Computed values

## ZnO [F-43m]
r2SCAN results
volume: 11.8 Å³/atom
experiment: ZnO (P63mc): volume = 11.90 Å³/atom (298 K, diffraction)